Calculated properties

AsSbSTe2, atomically thin sheet
functional: MACE-MPA-0 (machine-learned potential)
lowest optical-branch frequency at the BZ center (negative for an imaginary mode): -88.39 cm⁻¹

lanthanum yttrium sulfide (LaYS3) (space group P3m1, no. 156)
functional: PET-OMat-S (machine-learned potential)
lowest optical-branch frequency at the BZ center (negative for an imaginary mode): 76.33 cm⁻¹

RbGa3 (space group I-4m2), +2.4% biaxial strain in the (100) plane
functional: DFT (PBE)
cell length a: 6.449 Å
lattice parameter c: 15.61 Å
ρ_calc: 4.527 g cm⁻³
avg. NN distance rNN: 2.877 Å
minimum distance from Ga to its nearest neighbors: 2.512 Å
longest Ga–X distance (X = first-shell neighbor): 2.926 Å
expt.: unstrained RbGa3 (I-4m2): a = 6.315 Å (single crystal, single-crystal X-ray diffraction)

Sn2Ge2S4TeSe3, sheet, -0.8% biaxial strain in its plane
functional: DFT (PBEsol)
avg. NN distance rNN: 2.522 Å
vertical distance between the top and bottom atoms: 3.347 Å
longest Ge–X distance (X = first-shell neighbor): 2.731 Å

Ba2LiScO4 (space group P4/mmm), +0.5% biaxial strain in the (001) plane
functional: DFT (PBEsol)
computed minimum direct band gap: 1.860 eV

VNbC2 (space group P-6m2)
functional: DFT (PBEsol)
cell volume per atom: 10.2 A^3/atom

boron nitride (BN) (space group P6_3/mmc, no. 194), +1% (0001) biaxial strain
functional: HSE06@PBE
computed minimum direct band gap: 4.839 eV
expt.: BN (hexagonal (h-BN), P63/mmc): smallest direct gap = 6.45 eV (film, doped, 300 K, photocurrent excitation spectroscopy)

ScNbAs2 (space group P-6m2, no. 187)
functional: DFT (PBEsol)
lowest optical-branch frequency at the BZ center (negative for an imaginary mode): 103.6 cm⁻¹

CoPd (space group Pm)
functional: DFT (PBEsol)
minimum distance from Co to its nearest neighbors: 2.459 Å
longest Co–X distance (X = first-shell neighbor): 2.800 Å

VSnSe4, sheet, +2% uniaxial strain in its plane, at right angles to a shortest lattice vector, other dimensions held
functional: DFT (PBE)
remark: doubtful
electron spin polarization in an energy window around EF: 49.30 %
highest spin moment of any atom: 0.850 μB

ordered NaCl0.8Br0.2 (space group R-3m, no. 166), -1.2% (11-20) biaxial strain
functional: PET-OMat-S (machine-learned potential)
cell volume per atom: 23.6 A^3/atom

Pb2SiC (space group P-6m2, no. 187)
functional: DFT (LDA)
formation energy from the elements: 1.74 eV atom⁻¹

PbCl2-type calcium fluoride
functional: DFT (LDA)
computed bandgap energy: 7.54 eV
expt.: CaF2 (Fm-3m): band gap = 12.0 eV (298 K)

PbOS (space group P4/nmm)
functional: PBE+D3(BJ)
remark: without LO-TO splitting
ω_max(Γ): 494 cm⁻¹

GdGa2AlO6 (space group Cm, no. 8)
functional: DFT (PBE)
cell volume per atom: 12.3 A^3/atom

SnTiO4 (space group F-43m, no. 216)
functional: DFT (PBEsol)
remark: doubtful
avg. NN distance rNN: 1.819 Å

Ti2TaNbRu4 (space group P4/mmm), +2.4% biaxial strain in the (001) plane
functional: DFT (PBEsol)
average DOS within approximately ±0.2 eV of the Fermi level: 0.845 states/eV per atom
average in-plane stress (tensile positive): 5.410 GPa

SrGe2Si2 (space group P-3m1, no. 164)
functional: rSCAN
average DOS within approximately ±0.2 eV of the Fermi level: 0.217 states/eV per atom

sodium bismuth fluoride (NaBiF4) (space group R-3m, no. 166)
functional: DFT (PBE)
static relative permittivity: 20.3

tantalum(IV) sulfide (TaS2), atomically thin sheet, biaxial strain ε∥ = +0.8%
functional: CHGNet 0.3.0 (machine-learned potential)
lowest optical-branch frequency at the BZ center (negative for an imaginary mode): 136.3 cm⁻¹

nickel(II) selenide (NiSe) (space group Fm-3m, no. 225), P = 3 GPa
functional: SevenNet-0 (machine-learned potential)
cell volume per atom: 15.0 A^3/atom
expt.: NiSe (P63/mmc) at ambient pressure: volume = 15.55 Å³/atom (diffraction)

ZrO2 (space group Pbcn)
functional: DFT (PBEsol)
computed bandgap energy: 4.32 eV
expt.: ZrO2 (phase not stated): band gap = 5.8 eV

PZT 50/50 (Pb2ZrTiO6) (space group Imm2, no. 44)
functional: HSE03
remark: doubtful: the cell's symmetry or starting geometry may have kept it from a lower structure
computed bandgap energy: 3.53 eV

ordered W0.75Mo0.25S2 (space group Imm2, no. 44), -2% uniaxial deformation along [100]
functional: PET-MAD-S 1.6+D3(BJ) (machine-learned potential)
cell volume per atom: 17.7 A^3/atom